Computed values

At the r2SCAN meta-GGA level, SrAgP [P63/mmc] shows a computed volume deformation potential of the minimum direct band gap of -3.69 eV and a modulus of hydrostatic compression of 58.9 GPa.

At the r2SCAN meta-GGA level, Nd4Cu2O7 [C2/m] shows an average QTAIM atomic volume of Nd of 16.5 Å^3, an average QTAIM atomic volume of Cu of 16.0 Å^3 and an average QTAIM atomic volume of O of 13.5 Å^3.

According to r2SCAN+rVV10, BaSrNi3 [P3m1] (remark: metallic, and in good metals electrons carry most of the heat) has a K/G of 2.66, a compressional wave velocity of 3.29 km/s, a shear-wave speed c_s of 1.65 km/s, a v_m of 1.85 km/s, a Debye temperature T_D of 186 K and a theoretical minimum κ_L of 0.42 W/(m K).

According to r2SCAN meta-GGA, monoclinic Pd4CuBi [C2/m] has a number of electrons in occupied 6p states per Bi atom of 3.1 and a normalized first moment of the occupied Bi 6p projected density of states about E_F of -4.56 eV.

At the r2SCAN meta-GGA level, 211 MAX phase V2AlC (remark: metallic, and in good metals electrons carry most of the heat) shows an electronic thermal conductivity κ_e at 300 K estimated using the Wiedemann-Franz law of 40 W/(m K), a K/G of 1.34, a compressional wave velocity of 8.66 km/s, a shear-wave speed c_s of 5.29 km/s, a v_m of 5.84 km/s, a Debye temperature T_D of 764 K and a theoretical minimum κ_L of 2.1 W/(m K). Experiment gives it a longitudinal speed of sound of 7.989 km/s (polycrystal, ultrasonic speeds of sound), a transverse speed of sound of 4913 m/s (211 MAX phase) and a Debye temperature of 681 K (211 MAX phase, calorimetric).

At the r2SCAN+U level, trigonal CoSb2O6 [P321] shows a Sb–O nearest-neighbor distance of 1.98 angstrom and a Co–O nearest-neighbor distance of 2.04 angstrom.

According to r2SCAN+U+rVV10 shifted to the HSE06 gap, triclinic Na2MnAuBr6 [P1] has a refractive index at 589 nm for light polarized at 21° to b of 1.24, a n at 589 nm along the indicatrix axis 56° from the crystallographic c axis of 1.50 and a refractive index for 589 nm light polarised at an angle of 37° to the a-axis of 1.87.

According to r2SCAN+U, goethite (FeO(OH)) [Pnma] has a compression modulus of 122 GPa. Experimentally, FeO(OH) (Pnma) has a bulk modulus of 129 GPa (goethite, powder, 298 K, synchrotron XRD).

At the r2SCAN meta-GGA level, Ba2CuSbO6 [I4/mmm] shows an interband part of Im ε(ω) at a photon energy of 3 eV of 1.1 and an interband part of Im ε(ω) at a photon energy of 5 eV of 1.7.

According to r2SCAN meta-GGA, hexagonal ScNi6As4 [P-6m2] has a ħω_p (intraband, unscreened) of 3.27 eV, a lowest principal unscreened plasma frequency of 2.93 eV, a first (lowest) plasmon energy of 19.36 eV, a percentage of solar radiation absorbed by an opaque slab of 46 %, a luminous transmittance of a 10 nm thick film of 29 % and a spectral width of the hyperbolic regime of 0.00 eV.

According to r2SCAN meta-GGA, KNbTeO6 [Ima2] has a CBM effective mass of 1.20 m_e.

According to r2SCAN+rVV10, triclinic C11H11CdNO5 [P-1] has an E_above_hull of 157 meV per atom, an atomisation energy per atom of 4.94 eV/atom and a density ρ of 1.98 g/cm^3.

According to r2SCAN meta-GGA, monoclinic IrZn [C2/m] has a resistivity–mean free path product along the worst axis of 29.8 ×10⁻¹⁶ Ω m².

At the r2SCAN+U+rVV10 level, monoclinic Tl2HgMnCl6 [C2/m] shows an occupied Mn 3d band centre relative to the VBM of -3.19 eV, a number of electrons in occupied 3p states per Cl atom of 5.6 and an occupied Cl 3p band centre relative to the VBM of -2.52 eV.

At the r2SCAN+SOC level, monoclinic Ag2MgP2S6 [C2/c] shows a VB spin splitting of 0.00 meV, a linear spin-splitting coefficient for holes of 0.00 eV Å, a CB spin splitting of 0.00 meV and a CB spin-splitting coefficient α of 0.00 eV Å.

According to r2SCAN+rVV10 shifted to the HSE06 gap, monoclinic CaAu2GeSe2S2 [C2] has a computed blueshift of the absorption onset from the bandgap of 0.97 eV, a threshold energy for direct absorption of 10 per micrometer of 3.10 eV, a direct optical absorption coefficient α at λ = 589 nm of 0.35 per μm and an ideal solar cell efficiency for a 0.5 μm thick absorber with direct absorption only of 10.1 %.

At the r2SCAN meta-GGA level, monoclinic CoPd2Se4 [C2/m] shows a saturation magnetization of 0.079 T and a spin polarization P at the Fermi energy of 10 %.

At the r2SCAN+U shifted to the HSE06 gap level, triclinic LaCuFeO4(O2) [P1] shows a refractive index for 589 nm light polarised at an angle of 31° to the a-axis of 2.23, a n at 589 nm along the indicatrix axis 43° from the crystallographic c axis of 2.61 and a refractive index at 589 nm for light polarized at 40° to b of 2.79.

According to r2SCAN meta-GGA, SrLa2Ta2N6 [I4/mmm] has an E_above_hull of 0.0 meV per atom, an atomisation energy per atom of 6.46 eV/atom, a density ρ of 7.95 g/cm^3 and a formation energy E_f calculated with spin–orbit coupling (SOC) of -1.525 eV/atom.

At the r2SCAN meta-GGA level, orthorhombic Li2Ga [Cmcm] shows a plasma energy of 5.38 eV, an RMS Fermi velocity of 8.93 ×10⁵ m/s, a figure of merit ρ_0λ of 15.8 ×10⁻¹⁶ Ω m², an ω_p,min of 4.32 eV, a Drude plasma energy (maximum over directions) of 6.29 eV and a ρλ along the most favorable axis of 11.7 ×10⁻¹⁶ Ω m².

According to r2SCAN meta-GGA, orthorhombic Sc3Zn11 [Immm] has a resistivity–mean free path product along the worst axis of 19.3 ×10⁻¹⁶ Ω m².

According to r2SCAN meta-GGA, orthorhombic Y4Pd3Ag [Pmm2] has an interband part of Im ε(ω) at a photon energy of 0.5 eV of 42, an interband part of Im ε(ω) at a photon energy of 0.75 eV of 44, an interband part of Im ε(ω) at a photon energy of 1 eV of 31, an interband part of Im ε(ω) at a photon energy of 1.25 eV of 23, an interband part of Im ε(ω) at a photon energy of 1.5 eV of 17 and an interband part of Im ε(ω) at a photon energy of 2 eV of 14.

According to r2SCAN meta-GGA, monoclinic Ti8NbMo2 [C2/m] has a stiffness coefficient c11 of 167 GPa, a stiffness coefficient c12 of 106 GPa, a stiffness coefficient c13 of 106 GPa, a stiffness coefficient c22 of 158 GPa, a stiffness coefficient c23 of 106 GPa and a stiffness coefficient c33 of 155 GPa.

According to r2SCAN meta-GGA, SrTeO4 [C2/c] has a number of electrons in occupied 5s states per Te atom of 0.7, an occupied Te 5s band centre relative to the VBM of -9.40 eV, a number of electrons in occupied 5p states per Te atom of 1.3, an occupied Te 5p band centre relative to the VBM of -5.20 eV, a number of electrons in occupied 2p states per O atom of 5.1 and an occupied O 2p band centre relative to the VBM of -2.27 eV.

At the r2SCAN+rVV10 level, triclinic AgTe2Se4 [P-1] shows an average partial charge on silver by Bader partitioning of 0.37 e, an average partial charge on tellurium by Bader partitioning of 0.72 e and an average partial charge on selenium by Bader partitioning of -0.45 e.

According to r2SCAN meta-GGA, orthorhombic SrPbGeO4 [P2_12_12_1] has an electron density-of-states effective mass of 4.2 m_e, an effective conduction band density of states (300 K) of 2.2e+20 per cm³, a gap to the next-higher conduction band of 0.00 eV, an effective hole mass of 2.8 m_e, a m_h* (DOS) of 6.1 m_e and an effective DOS N_v (T = 300 K) of 3.7e+20 per cm³.

According to r2SCAN+rVV10, orthorhombic SrYCuTeSe2 [Cmcm] has a CBM effective mass of 0.66 m_e.

According to r2SCAN+rVV10, Cs3Y3USe8 [R-3m] has an average QTAIM atomic volume of Cs of 37.8 Å^3, an average QTAIM atomic volume of Y of 15.3 Å^3, an average QTAIM atomic volume of U of 20.9 Å^3 and an average QTAIM atomic volume of Se of 38.5 Å^3.

According to r2SCAN shifted to the HSE06 gap, Sr2MgWO6 [C2/m] has a threshold energy for direct absorption of 1 per micrometer of 4.73 eV, a computed blueshift of the absorption onset from the bandgap of 0.25 eV, a threshold energy for direct absorption of 10 per micrometer of 5.07 eV, a direct optical absorption coefficient α at λ = 589 nm of 0.00 per μm and an ideal solar cell efficiency for a 0.5 μm thick absorber with direct absorption only of 0.0 %.

According to r2SCAN meta-GGA, monoclinic AgPdSe3 [C2/m] has a volume per atom of 21.9 Å^3/atom.

At the HSE06 hybrid DFT level, rhombohedral CaHfBi2 [R3m] shows a computed electronic band gap E_g with SOC included of 0.00 eV.

At the r2SCAN meta-GGA level, tetragonal NiPd2Pt [P4mm] shows a stiffness coefficient c11 of 330 GPa, a stiffness coefficient c12 of 123 GPa, a stiffness coefficient c13 of 174 GPa, a stiffness coefficient c33 of 262 GPa, a stiffness coefficient c44 of 106 GPa and a stiffness coefficient c66 of 64.9 GPa.